Computed values

[PBEsol0] trigonal AlPSiS (space group P3m1), same cell size and shape as AlAsSiS: calculated band gap = 2.38 eV
[B3LYP] Ag2CdGeS4 (space group I-42m), +1% uniaxial strain along [100]: calculated band gap = 1.91 eV; vs experimental value: unstrained Ag2CdGeS4 (orthorhombic): band gap = 2.32 eV
[HSE06] orthorhombic intermetallic PdCd3 (space group Fmmm): calculated band gap = 0.00 eV
[HSE06] tetragonal Ti2N2O (space group I4/mmm): calculated band gap = 1.74 eV
[HSE06] SnSiO4 (space group Cmmm): calculated band gap = 4.11 eV
[HSE06] trigonal InAl2PBi2 (space group P3m1): calculated band gap = 0.00 eV
[r2SCAN] monoclinic Ba2CN2Cl2 (space group C2/m): calculated band gap = 4.41 eV
[WC] ReAlSi (space group I4mm): calculated band gap = 0.22 eV
[r2SCAN] H2CdO2 (space group Cm): calculated band gap = 2.31 eV; vs experimental value: H2CdO2 (P-3m1): band gap = 4.45 eV (nanostructure, 40 nm, optical absorption)
[HSE06] LaGa6Pd (space group P4/mmm): calculated band gap = 0.00 eV
[HSE06+D3] monoclinic GaSeI (space group C2/m), same cell size and shape as AlSeI: calculated band gap = 2.06 eV
[rVV10] orthorhombic rhenium molybdenum sulfide (ReMoS4) (space group Amm2): calculated band gap = 0.00 eV